- BeSiB$_2$S$_6$ (C2): HSE calculated band gap 3.05 eV
- titanium ruthenium oxide TiRu$_2$O$_6$ (P2$_1$2$_1$2), (120)-oriented surface: r²SCAN surface energy 1.38 J/m2
- yttrium tritelluride (Cmcm), wavelength: 633, thickness: 10: r2SCAN+rVV10, for the best-conducting or the mean polarisation (remark: above a zero of ε1 at 2.45 eV that is too damped to count) energy of the lowest plasmon for the best-conducting or the mean polarisation 16.58 eV
- sodium cuprate(III) (Pnma): r2SCAN+U formation energy -1.14 eV/atom
- technetium osmium carbide Tc$_2$Os$_3$C (P-6m2), wavelength: 633, thickness: 10: r2SCAN, for the best-conducting or the mean polarisation (remark: above a zero of ε1 at 2.03 eV that is too damped to count) energy of the lowest plasmon for the best-conducting or the mean polarisation 11.02 eV
- gadolinium tungsten molybdenum oxide Gd$_2$W$_2$MoO$_{12}$ (P2$_1$2$_1$2$_1$): HSE06, of the electrons alone, at long wavelengths refractive index 1.583, birefringence 0.000
- GeSi$_2$As (P-3m1), temperature: 300: Boltzmann equation in r2SCAN+D4 mean lattice thermal conductivity at 300 K by the Boltzmann equation in r2SCAN 41.45 W/(m K), mean width of the phonons, as a share of their frequency, in r2SCAN with dispersion forces at 300 K 0.4 %, share of the lattice thermal conductivity that is tunnelling between modes at 300 K by the Boltzmann equation in r2SCAN 0.00 %
- V2MnOs (Fm-3m): r²SCAN volume 13.5 Å³/atom
- Zn$_4$In$_3$AlP$_4$Te$_4$ (R3m), carriers: both: HSE least vertical distance from the electrons' band to the next, near its edge, in HSE06 0.51 eV, least vertical distance from the electrons' band to the next, near its edge, in HSE06, up to 5 eV 0.51 eV, hole mass in HSE06, in the lightest direction 0.25 mₑ, hole mass in HSE06, in the heaviest direction 1.49 mₑ, density-of-states mass of the holes in HSE06 0.40 mₑ, assured density-of-states mass of the holes in HSE06 0.40 mₑ
- MgAl$_3$GeN$_5$ (Pmn2$_1$): r²SCAN volume 10.9 Å³/atom
- Li6BeO4 (P63mc): a learned potential, on a structure that the potential relaxed and DFT didn't volume by a learned potential, on a structure that it relaxed and DFT didn't 7.51 Å³ per atom, formation energy by a learned potential, on a structure that it relaxed and DFT didn't -2.269 eV per atom, energy above rivals by a learned potential, on a structure that it relaxed and DFT didn't 16 meV per atom
- Na$_2$PdTeSe (Imm2): vdW-DF-cx net magnetic moment 0.00 μB/atom
- HgV2O6 (C2/m): r2SCAN+D4 bulk modulus 70 GPa
- PtO2 (R-3m): r2SCAN+D4 bulk modulus 86 GPa; vs experiment: PtO2 (Pa-3): bulk modulus 314 GPa
- potassium pentaselenide (P2$_1$2$_1$2$_1$): r2SCAN+rVV10 volume 29.0 Å³/atom
- Mn-Ag compound MnAg$_3$ (P4/mmm): phonons alone in PBEsol, with the spins held in order, at 300 K phonon-limited resistivity at 300 K 12.41 μΩ cm, phonon-limited mean free path of electrons at 300 K 15.2 nm
- chromium iron boride CrFeB$_8$ (P2$_1$2$_1$2): Meep, on r2SCAN wire-grid extinction ratio at 248 nm 38.1 dB, wire-grid transmittance at 248 nm 43 %
- titanium beryllium germanide TiBeGe (P6$_3$/mmc), spin-orbit: if heavy: phonons alone in r2SCAN, at 300 K phonon-limited resistivity at 300 K 18.47 μΩ cm, mean free path of electrons at 300 K in r2SCAN, with any correction for spin-orbit coupling 15.4 nm
- Ru$_4$Pd$_2$Ag$_7$Zn$_2$Ge$_2$Si (P4/mmm), spin-orbit: if heavy: r²SCAN resistivity at 300 K of a square wire 8 nm wide in r2SCAN, with any correction for spin-orbit coupling 16.5 μΩ cm
- B2 TaMo: a learned potential cost of the cheapest exchange of two atoms by a learned potential, in cells that it relaxed and DFT didn't 0.49 eV, height of the lowest other order in the smallest cells, or in any if it lies clearly below the crystal, by a learned potential, in cells that it relaxed and DFT didn't 13 meV per atom
- zinc gallium telluride Zn$_4$Ga$_2$Te$_5$ (I4$_1$/amd): r2SCAN+rVV10 calculated Kane energy of the transition across the least direct gap 1.40 eV
- Ti3Ru3AsP2 (Pnma), (121) surface: r2SCAN+rVV10 work function 4.33 eV
- CuScTiBSe2 (No. 156), spin-orbit: if heavy: r2SCAN with the coupling to phonons Sommerfeld coefficient γ in r2SCAN, with any correction for spin-orbit coupling 7.41 mJ/(mol K²)
- Ge$_5$Te$_4$I (I4/mmm): r2SCAN+rVV10 density 6.16 g/cm³, energy above competing phases 164 meV/atom, cohesive energy 3.11 eV/atom, states at Fermi level 0.49 per eV per atom